Calculated properties

According to DFT (r2SCAN), perovskite IrSrO3 has a bulk modulus B of 190 GPa. As measured, it has a bulk modulus of 187.1 GPa.
According to DFT (r2SCAN), PdCuS2 (C2/m) has a bulk modulus B of 63 GPa.
At the r2SCAN+rVV10 level, Ga3ZnCa (I-4m2) shows a bulk modulus B of 68 GPa.
According to r2SCAN+rVV10, Rb3SbSe3 (P2_13) has a bulk modulus B of 15 GPa.